Computed values

When AgCuGa2 in Pmm2 is calculated with DFT-HSE06, the density of electronic states g(E) within roughly 0.2 eV on either side of the Fermi level is 0.212 states/eV per atom and the Fermi velocity averaged over the Fermi surface is 9.979 10⁵ m/s.
When BN in Fmm2 (+4.5% shear strain between [001] and [100]) is calculated with TASK, the computed smallest direct gap is 6.128 eV. Experimentally, BN (hexagonal layered, P63/mmc) has a smallest direct gap of 6.36 eV (film, 300 K, photocurrent excitation spectroscopy).
We ran DFT-r2SCAN on TaNb2Ga in P4/mmm and found that its atomic volume is 17.2 Å3/atom.
We ran N12 on MgCd3Hg2Se6 in P3m1 and found that its bulk modulus B0 is 47 GPa.
When V5Ge in Cmmm (at 10 GPa) is calculated with MACE-MPA-0 (machine-learned potential) (remark: without LO-TO splitting), the top zone-centre optical mode is 281 cm^-1.
We ran DFT-HSE06 on Pb7Sn3 in C2/m (+2% biaxial strain in the (001) plane, other dimensions held) (remark: doubtful) and found that its strain energy Es is 7.996 meV atom⁻¹.
We ran DFT-PBEsol on Ta4WCr in P4/mmm (remark: without LO-TO splitting) and found that its top zone-centre optical mode is 237 cm^-1.
When Ba4H4IBr3 in I4mm is calculated with DD-r2SCANH, the computed bandgap is 5.12 eV.
We ran DFT-r2SCAN on Pd6Ge2S in P-62m and found that its computed bandgap is 0.00 eV.
When Na2GeBr4 in Cmmm is calculated with revTPSS, the atomic volume is 29.2 Å3/atom.
When MoIrGe in F-43m (on the lattice of TiIrGe) is calculated with DFT-PBEsol, the electron-phonon coupling strength λ is 0.542 and the electron MFP at 300 K is 3.690 nm.
When BaCu2Bi2 in P4/nmm is calculated with DFT-HSE06, the ΔHf is -0.46 eV per atom.
We ran PBEsol+DMFT on Co9AlGa2 in Immm and found that its maximum long-time d-shell magnetic moment in the paramagnetic phase is 1.594 μ_B, its max. instantaneous d moment is 1.866 μ_B and its quasiparticle mass enhancement is 4.502.
When SiSnO4 in P21/c is calculated with DFT-PBEsol (remark: without LO-TO splitting), the top zone-centre optical mode is 819 cm^-1.
When TiNbC in R-3m is calculated with SG4, the atomic volume is 13.4 Å3/atom.
When Ba2BiNbO6 in R-3 is calculated with PET-OMat-S (machine-learned potential), the atomic volume is 16.3 Å3/atom.
When 1T-VSe2 (+1.6% biaxial strain in the (0001) plane, other dimensions held) is calculated with PBEsol+DMFT, the maximum long-time d-shell magnetic moment in the paramagnetic phase is 0.702 μ_B, the max. instantaneous d moment is 1.944 μ_B and the quasiparticle mass enhancement is 1.687.
We ran AM05 on AlB3PAs3 in Pm and found that its atomic volume is 15.2 Å3/atom.
We ran DFT (LDA) on ScIrPdIn in I-4m2 (remark: without LO-TO splitting) and found that its top zone-centre optical mode is 260 cm^-1.
We ran DFT-PBEsol on LaYAuZn in P4mm (remark: without LO-TO splitting) and found that its top zone-centre optical mode is 143 cm^-1.
We ran DFT (LDA) on ordered PbS0.2Se0.4Te0.4 in R3m (remark: without LO-TO splitting) and found that its top zone-centre optical mode is 198 cm^-1.
We ran r2SCAN+rVV10 on GaGeTe in C2/m (+2.25% uniaxial strain along [100], other dimensions held) and found that its strain energy Es is 4.152 meV atom⁻¹ and its stress along the uniaxial loading direction (positive for tension) is 2.096 GPa.
We ran DFT-HSE06 on Al5PSb4 in R3m and found that its ΔHf is -0.32 eV per atom.
When Ge3Sn in P-4m2 is calculated with r2SCAN+SOC, the computed bandgap is 0.00 eV.